According to r2SCAN+D3(BJ), trigonal Mo4Se5Te3 (No. 156) has a calculated band-gap energy of 0.00 eV. According to DFT (LDA), monoclinic PbHgMg4Se4Te2 (No. 8) has a calculated band-gap energy of 0.90 eV. According to DFT (r2SCAN), HgGaSe2 (I4/mcm) (at 8 GPa) has a ΔV/V of -15.35 %. At the r2SCANh level, PMCA SnZnAg2S4 (No. 111) (P-42m order with 67% unlike pairs) shows a calculated band-gap energy of 1.27 eV. According to DFT (r2SCAN), Ag3P11 (Cm) has an average electron effective mass of 0.51 m₀. At the DFT (r2SCAN) level, L12 Fe3Ga (Pm-3m) shows a second-order elastic constant C12 of 160.2 GPa, a second-order elastic constant C44 of 128.2 GPa, a highest spin magnetic moment among all atomic sites of 2.553 μ_B and a VRH Poisson's ratio of 0.348. When Fe3Ga (Fm-3m) is measured, the ordered moment is 1.5 μB (for Fe, 298 K, site A). At the r2SCAN+D3(BJ) level, monoclinic V2S5 (No. 11) shows an atomic volume of 20.0 Å^3/atom. At the DFT (PBEsol) level, LaCoIn6 (P4/mmm) shows a formation energy per atom of -0.19 eV per atom. At the BEEF-vdW level, tetragonal Cu4Ti3 (No. 139) shows a net spin moment of 0.06 μB/atom. At the DFT (r2SCAN) level, BeMg3S2Se2 (R3m) shows a calculated band-gap energy of 3.18 eV. According to DFT (r2SCAN), CrSn2 (P6222) (+1.5% biaxial strain in the (0001) plane) has a net spin moment of 1.30 μB/atom. At the MACE-MPA-0 (machine-learned potential) level, ScMnAu2 (P4/mmm) (remark: not the ground state) shows an incompressibility of 94 GPa. At the DFT (r2SCAN) level, orthorhombic Y5P4S (No. 71) shows an incompressibility of 92 GPa. According to r2SCAN+rVV10, trigonal VMoW2Te8 (No. 156) (remark: doubtful: the gap is so narrow that the bands may be crossed or inverted) has a calculated band-gap energy of 0.07 eV. According to SevenNet-0 (machine-learned potential), PbCd2SeTe2 (P3m1) has an incompressibility of 32 GPa. According to DFT (r2SCAN), Cd4BeS5 (I-4m2) has a calculated band-gap energy of 1.81 eV. At the WC level, K2CdGe (Cmcm) (on the lattice of K2CdSn) shows a calculated band-gap energy of 0.00 eV. According to hybrid DFT (HSE06), orthorhombic In5As3S3 (No. 25) (+2.4% biaxial strain in the (010) plane) has a calculated band-gap energy of 1.02 eV. According to r2SCAN+D3(BJ), triclinic FeTeCl7 (No. 1) has a lattice constant a of 6.442 angstrom, a b of 8.279 angstrom, a c-axis lattice parameter of 9.807 angstrom, a density of 2.836 g/cm3 and a mean distance to the closest neighbouring atom of 2.246 angstrom. Measurements on it find a = 6.539, b = 8.388, c = 9.966 Å (X-ray diffraction, on the paper's own axes). According to r2SCAN+D3(BJ), orthorhombic NiZrAs (No. 63) (-1.6% biaxial strain in the (001) plane) has a density of states N(E) averaged over approximately EF ± 0.2 eV of 0.626 states/eV per atom, an energy relative to the unstrained structure of 5.186 meV/atom and a ⟨σ∥⟩ (tension positive) of -3.162 GPa. At the DFT (r2SCAN) level, Mg2CoSn (P63/mmc) shows a calculated band-gap energy of 0.00 eV. According to SCAN+rVV10, trigonal VW2S5Te (No. 156) (on the lattice of W2ZrS5Te) has a net spin moment of 0.12 μB/atom. At the TASK level, hexagonal WTe2 (No. 187) (-0.5% biaxial strain in the (0001) plane) shows a harmonic mean of the directional hole effective masses of 0.571 m₀. At the r2SCAN+D3(BJ) level, CH3SiNO (Pnma) (remark: without LO-TO splitting) shows a highest optical phonon frequency at Γ of 2369 cm⁻¹. According to HSE06+D3, hcp Ar has an average electron effective mass of 0.60 m₀. Experimentally, Ar (solid, Fm-3m) has an electron mass of 0.5 m_e (from Wannier series of Xe impurity, impurity exciton spectra). At the HSE06+BSE level, M'-type TaYO4 (+3.6% shear strain between [100] and [010]) shows a binding energy Eb of the lowest-energy direct exciton of 1.082 eV, a photon energy of the first optically allowed exciton resonance of 5.499 eV and a refractive index at λ = 589 nm from the Bethe–Salpeter equation of 2.183. At the DFT (PBEsol) level, tetragonal HgCdSe2 (No. 122) shows an incompressibility of 52 GPa. According to DFT (r2SCAN), orthorhombic Ni7PtCoPd3 (No. 25) has a net spin moment of 0.74 μB/atom. At the DFT (LDA) level, monoclinic Sn2VS6 (No. 12) shows a density of states N(E) averaged over approximately EF ± 0.2 eV of 0.486 states/eV per atom, a near-EF spin polarization of 74.75 % and a highest spin magnetic moment among all atomic sites of 0.910 μ_B. According to SevenNet-0 (machine-learned potential), monoclinic V2CaO6 (No. 12) (+2.4% biaxial strain in the (001) plane) (remark: doubtful: it relaxed to a cell whose proportions differ from the given one's by over 8%) has an energy relative to the unstrained structure of 3.897 meV/atom and a ⟨σ∥⟩ (tension positive) of 1.614 GPa. According to PET-MAD-S 1.6 (machine-learned potential), trigonal Hf10Si6C (No. 162) has a polycrystalline shear modulus in the Voigt-Reuss-Hill approximation of 92.09 GPa, a Hill Young's modulus EH of 225.2 GPa, a second-order elastic constant C11 of 286.7 GPa, a second-order elastic constant C12 of 80.93 GPa, a second-order elastic constant C13 of 67.99 GPa and a second-order elastic constant C33 of 223.0 GPa. At the DFT (PBEsol) level, double perovskite TaLa2NaO6 (+1.6% biaxial strain in the (100) plane) shows an atomic volume of 14.0 Å^3/atom.